Computed values

Crystal & Space group & Functional & Result & measured \\
\hline
BiScO2S & P4mm & r2SCAN & crystal density 5.958 g/cm³; average nearest-neighbor distance ⟨dNN⟩ 2.213 Å; a-axis lattice constant 3.894 Å; cell parameter along the c axis 5.845 Å; average nearest-neighbor distance at the 5-coordinate Sc site 2.150 Å & - \\
Y2PtAg & Amm2 & r2SCAN & crystal density 8.600 g/cm³; average nearest-neighbor distance ⟨dNN⟩ 2.939 Å; a-axis lattice constant 4.602 Å; b-axis lattice constant 3.785 Å; cell parameter along the c axis 10.66 Å; average nearest-neighbor distance at the 9-coordinate Ag site 2.999 Å & - \\
BaAs2Sb & C2/m & r2SCAN & crystal density 5.465 g/cm³; average nearest-neighbor distance ⟨dNN⟩ 2.705 Å; a-axis lattice constant 12.59 Å; b-axis lattice constant 8.259 Å; cell parameter along the c axis 5.186 Å; conventional unit cell angle β 112.8 deg & - \\
Mg3ScGaO6 & R3m & r2SCAN & crystal density 3.732 g/cm³; average nearest-neighbor distance ⟨dNN⟩ 1.963 Å; a-axis lattice constant 3.287 Å; cell parameter along the c axis 40.47 Å; average nearest-neighbor distance at the 6-coordinate Sc site 2.154 Å & - \\
SrZn5 & P6/mmm & r2SCAN & crystal density 6.308 g/cm³; average nearest-neighbor distance ⟨dNN⟩ 2.717 Å; a-axis lattice constant 5.480 Å; cell parameter along the c axis 4.196 Å; average distance from the Zn site to its first coordination shell 2.665 Å & a = 5.549, c = 4.283 Å (D2d) \\
ordered BaTe0.75S0.25 & Pm-3m & r2SCAN & crystal density 4.815 g/cm³; average nearest-neighbor distance ⟨dNN⟩ 3.464 Å; a-axis lattice constant 6.928 Å; mean bond length at the Te site for 6-fold coordination 3.464 Å; mean bond length at the S site for 6-fold coordination 3.464 Å & - \\
CdSnF6 & Fm-3m & r2SCAN & crystal density 3.924 g/cm³; average nearest-neighbor distance ⟨dNN⟩ 1.999 Å; a-axis lattice constant 8.360 Å; average nearest-neighbor distance at the 6-coordinate Cd site 2.212 Å & - \\
Hf6VMoSi4 & C2/m & r2SCAN & crystal density 10.65 g/cm³; average nearest-neighbor distance ⟨dNN⟩ 2.772 Å; a-axis lattice constant 8.698 Å; b-axis lattice constant 7.321 Å; cell parameter along the c axis 6.867 Å; conventional unit cell angle β 108.4 deg & - \\
Ca2Zn2SiAl & P-6m2 & PBEsol & crystal density 3.550 g/cm³; average nearest-neighbor distance ⟨dNN⟩ 2.717 Å; a-axis lattice constant 4.343 Å; cell parameter along the c axis 7.618 Å; average nearest-neighbor distance at the 3-coordinate Al site 2.507 Å & - \\
AuAs & P2_1/m & PBEsol & crystal density 12.17 g/cm³; average nearest-neighbor distance ⟨dNN⟩ 2.637 Å; a-axis lattice constant 4.044 Å; b-axis lattice constant 3.555 Å; cell parameter along the c axis 5.333 Å; conventional unit cell angle β 104.6 deg & - \\
half-Heusler VRuSb & - & PBEsol & crystal density 8.533 g/cm³; average nearest-neighbor distance ⟨dNN⟩ 2.586 Å; a-axis lattice constant 5.973 Å; average nearest-neighbor distance at the 8-coordinate Ru site 2.586 Å & a = 6.065 Å (experimental value quoted from Evers et al.) \\
Ag2GeSSe2 & Cmc2_1 & r2SCAN & crystal density 5.424 g/cm³; average nearest-neighbor distance ⟨dNN⟩ 2.388 Å; a-axis lattice constant 12.29 Å; b-axis lattice constant 7.231 Å; cell parameter along the c axis 6.594 Å; average nearest-neighbor distance at the 4-coordinate Ag site 2.639 Å & - \\
AlBAs2 & Pmn2_1 & HSE06 & crystal density 4.358 g/cm³; average nearest-neighbor distance ⟨dNN⟩ 2.170 Å; a-axis lattice constant 3.630 Å; b-axis lattice constant 6.580 Å; cell parameter along the c axis 5.987 Å; average distance between each As atom and its closest neighbour 2.113 Å & - \\
Cr2Ni & Fd-3m & PBEsol & crystal density 7.981 g/cm³; average nearest-neighbor distance ⟨dNN⟩ 2.419 Å; a-axis lattice constant 6.470 Å; average nearest-neighbor distance at the 16-coordinate Ni site 2.712 Å & - \\
Zn2MgAl2 & I4/mmm & r2SCAN & crystal density 3.962 g/cm³; average nearest-neighbor distance ⟨dNN⟩ 2.588 Å; a-axis lattice constant 3.883 Å; cell parameter along the c axis 11.62 Å; average nearest-neighbor distance at the 8-coordinate Mg site 2.994 Å & - \\
HgZnS2 & R3m & r2SCAN & crystal density 6.062 g/cm³; average nearest-neighbor distance ⟨dNN⟩ 2.387 Å; a-axis lattice constant 3.974 Å; cell parameter along the c axis 19.83 Å; average nearest-neighbor distance at the 4-coordinate S site 2.454 Å & - \\